Calculated properties

We ran PBEsol on rhombohedral Bi [R-3m] and found that its DOS within ~0.4 eV of E_F is 0.196 states/eV per atom and its relative total energy (Pm-3m phase taken as zero) is -38.00 meV/atom.
When hexagonal WS3 (tungsten trisulfide) [P6/mmm] is calculated with LDA, the DOS within ~0.4 eV of E_F is 0.538 states/eV per atom.
When hexagonal W6MoN7 [P-6m2] ((11-20) biaxial strain, ε = +2%) is calculated with PBEsol, the DOS within ~0.4 eV of E_F is 0.535 states/eV per atom and the average of the two in-plane principal stresses (tension taken as positive) is 14.93 GPa.
When VAsCl [Amm2] (-1.5% biaxial strain in the (100) plane) is calculated with vdW-DF, the DOS within ~0.4 eV of E_F is 0.626 states/eV per atom and the degree of spin polarisation around E_F is 7.90 %.
When hexagonal MoSi2C3 [P6_3mc] is calculated with PBEsol, the DOS within ~0.4 eV of E_F is 0.301 states/eV per atom.
When hexagonal TiZn2 [P6_3/mmc] is calculated with PBE, the DOS within ~0.4 eV of E_F is 0.671 states/eV per atom, the degree of spin polarisation around E_F is -11.92 % and the largest local spin magnetic moment μ_spin is 0.896 μ_B.
When rhombohedral B7N4P3 [R3m] ((0001) biaxial strain, ε = +1.5%) is calculated with r2SCAN, the DOS within ~0.4 eV of E_F is 0.024 states/eV per atom.
Experimentally, MnGa4 (Im-3m) has an ordered moment of 0.8 μB (for Mn, at 1.5 K, by neutron powder diffraction, on a polycrystal). When cubic MnGa4 [Im-3m] ((001) biaxial strain, ε = +3.6%) is calculated with PBEsol, the DOS within ~0.4 eV of E_F is 0.375 states/eV per atom, the largest local spin magnetic moment μ_spin is 1.204 μ_B and the average of the two in-plane principal stresses (tension taken as positive) is 6.392 GPa.
We ran PBEsol on hexagonal Ta3AlC2 [P6_3/mmc] and found that its DOS within ~0.4 eV of E_F is 0.195 states/eV per atom.
When cubic TiS2 (titanium disulfide) [Pa-3] is calculated with r2SCAN, the DOS within ~0.4 eV of E_F is 0.392 states/eV per atom.
When orthorhombic WMoN2 [Amm2] is calculated with PBEsol, the DOS within ~0.4 eV of E_F is 0.507 states/eV per atom.
We ran PBE on monoclinic Ru3IrO8 [P2/m] (+1.5% [100]/[001] shear strain) and found that its DOS within ~0.4 eV of E_F is 0.606 states/eV per atom, its E_strain is 1.599 meV/atom and its τ_shear is 3.195 GPa.
When trigonal Pt5SSe5Te4 [P3m1] ((0001) biaxial strain, ε = -3%) is calculated with PBE+D3(BJ), the DOS within ~0.4 eV of E_F is 0.339 states/eV per atom, the E_strain is 19.82 meV/atom and the average of the two in-plane principal stresses (tension taken as positive) is -4.957 GPa.
As measured, CoPt (P4/mmm) has an ordered moment of 1.7 μB (for Co, on a powder). When L10 CoPt [P4/mmm] (spins ferromagnetic) is calculated with LDA, the DOS within ~0.4 eV of E_F is 1.273 states/eV per atom, the degree of spin polarisation around E_F is -46.35 % and the largest local spin magnetic moment μ_spin is 1.780 μ_B.
Experimentally, Sr3Fe2O5Br2 (I4/mmm) has an ordered moment of 4.08 μB (for Fe, 4 K, neutron powder diffraction). We ran PBE on tetragonal Sr3Fe2O5Br2 [I4/mmm] and found that its DOS within ~0.4 eV of E_F is 0.284 states/eV per atom, its degree of spin polarisation around E_F is -26.36 % and its largest local spin magnetic moment μ_spin is 3.599 μ_B.
When trigonal GaAl5N3As3 [P3m1] is calculated with r2SCAN, the DOS within ~0.4 eV of E_F is 0.059 states/eV per atom, the modulus of rigidity (Hill average) is 53.27 GPa, the polycrystalline Young's modulus (Hill) is 137.3 GPa, the C11 is 172.8 GPa, the C12 is 71.25 GPa and the C13 is 70.56 GPa.
When C14 SrMg2 (fixed BaMg2 cell) is calculated with r2SCAN+SOC, the DOS within ~0.4 eV of E_F is 0.675 states/eV per atom.
We ran PBEsol on orthorhombic Ti6AlInC2 [Pmma] (ε_biax = +3% in the (100) plane, all other strains zero) and found that its DOS within ~0.4 eV of E_F is 0.742 states/eV per atom, its E_strain is 26.64 meV/atom and its average of the two in-plane principal stresses (tension taken as positive) is 10.25 GPa.
We ran revPBE on orthorhombic RuIrCu6Al8 [Cmmm] (uniaxial ε_[100] = +1%, ε_⊥ = 0) and found that its DOS within ~0.4 eV of E_F is 0.308 states/eV per atom, its E_strain is 0.821 meV/atom and its uniaxial stress (tension positive) is 1.747 GPa.
We ran PBE+D3(BJ) on trigonal W2MoReSe8 [P3m1] ((10-10) biaxial strain, ε = -0.75%) and found that its DOS within ~0.4 eV of E_F is 0.252 states/eV per atom, its largest local spin magnetic moment μ_spin is 0.004 μ_B, its E_strain is 1.105 meV/atom and its average of the two in-plane principal stresses (tension taken as positive) is -1.029 GPa.
When trigonal Au4CuAgSn6 [P3m1] is calculated with rSCAN, the DOS within ~0.4 eV of E_F is 0.320 states/eV per atom.
We ran PBEsol on orthorhombic Pt4GeSi3 [Cmc2_1] ((001) biaxial strain, ε = -0.5%) and found that its DOS within ~0.4 eV of E_F is 0.251 states/eV per atom, its E_strain is 0.701 meV/atom and its average of the two in-plane principal stresses (tension taken as positive) is -1.370 GPa.
When hexagonal V2STe2 [P-6m2] (↑↓↑↓ spin stacking of (11-20) planes) is calculated with optB86b-vdW, the DOS within ~0.4 eV of E_F is 0.793 states/eV per atom and the largest local spin magnetic moment μ_spin is 1.037 μ_B.
We ran LDA on monoclinic WMoSe2Te2 [P2_1/m] (uniaxially strained by +1.5% along [100]) and found that its DOS within ~0.4 eV of E_F is 0.346 states/eV per atom.
When monoclinic Ta5Pt3Si8 [Pm] is calculated with r2SCAN, the DOS within ~0.4 eV of E_F is 0.358 states/eV per atom.
We ran rev-vdW-DF2 on trigonal NbSeS [P-3m1] (fixed MoSeS cell) and found that its DOS within ~0.4 eV of E_F is 0.769 states/eV per atom.
We ran PBEsol on Ge6Si5C [P3m1] (at 5 GPa) and found that its DOS within ~0.4 eV of E_F is 0.107 states/eV per atom.
We ran PBEsol on rhombohedral Na2Hf3Cl8 [R-3m] (fixed Na2Ti3Cl8 cell) and found that its DOS within ~0.4 eV of E_F is 0.370 states/eV per atom.
We ran LAK on monoclinic TiSn3S4Te4 [C2/m] and found that its DOS within ~0.4 eV of E_F is 0.316 states/eV per atom.
We ran LDA on Li2FeNi3O8 [R-3m] (+2.25% biaxial strain in the (0001) plane) and found that its DOS within ~0.4 eV of E_F is 0.487 states/eV per atom, its degree of spin polarisation around E_F is -53.09 %, its largest local spin magnetic moment μ_spin is 1.182 μ_B, its E_strain is 7.365 meV/atom and its average of the two in-plane principal stresses (tension taken as positive) is 6.119 GPa.
When Al6C5 [C2/m] (on the lattice of Hf6C5) is calculated with PBEsol+SOC, the DOS within ~0.4 eV of E_F is 0.380 states/eV per atom.
We ran AM05 on ThPd4Al8 [I4/mmm] and found that its DOS within ~0.4 eV of E_F is 0.341 states/eV per atom.